Computed values

K2TaNbO6 (space group P4mm), -1.6% biaxial strain in the (001) plane by HSE06@PBE => computed smallest direct gap 4.415 eV
GaAlN₂ (space group P3m1), biaxial ε_∥ = +0.8%, (0001) plane by DFT (PBEsol) => computed smallest direct gap 2.546 eV
SnCdO2 (space group P4mm) by optB88-vdW (remark: doubtful: it relaxed to a cell whose proportions differ from the given one's by over 8%) => computed smallest direct gap 1.526 eV
Hf₂Sn₂SeS₇ (space group P1), +1.5% biaxial strain parallel to (001), zero out-of-plane strain by HSE06@PBE (remark: doubtful: the step to a band edge, which was taken from another method's bands, may not hold here) => computed smallest direct gap 0.549 eV
SbInSe₂Te, 2D sheet by DFT (PBEsol) => computed smallest direct gap 1.144 eV
GaN (space group P63/mmc) by B3LYP => computed smallest direct gap 2.761 eV; vs observed: GaN (P63mc): band gap 3.4 eV (bulk)
BiPSeTe2, sheet by revPBE => computed smallest direct gap 0.787 eV
ZnSnO₃ (space group C2/m) by HSE06@PBE => computed smallest direct gap 3.478 eV; vs observed: ZnSnO3 (R-3): band gap 3.7 eV (powder, optical absorption)
cubic BaZrO3 (space group Pm-3m), -0.5% uniaxial strain along [111] by r2SCAN meta-GGA => computed smallest direct gap 3.922 eV; vs observed: unstrained BaZrO3 (cubic perovskite, Pm-3m): smallest direct gap 4.89 eV (UV-visible transmittance)
Sr₂SnTiO₆ (space group Fm-3m) by WC => computed smallest direct gap 3.132 eV
PbI2 (space group Cmce) by DFT-LDA => computed smallest direct gap 2.084 eV; vs observed: PbI2 (P-3m1): band gap 2.3 eV
YScAlN₃ (space group Cm), uniaxial ε_[010] = +3%, ε_⊥ = 0 by MS2 => computed smallest direct gap 1.298 eV